crystal	symmetry	theory	remark	result	experimental value
ZrSiO$_{4}$ (zirconium silicate)	P6$_{3}$mc	DFT-r2SCAN	without LO-TO splitting	highest optical phonon frequency at Γ 1122 1/cm	ZrSiO4 (zircon, tetragonal, I41/amd): highest zone-centre phonon = 1008 cm⁻¹ (Raman spectroscopy)
HfMnCoRh	F$\bar{4}$3m	DFT-PBEsol	-	lowest q = 0 optical phonon frequency ν$_{opt}$ (minus sign if imaginary) 177.9 1/cm	-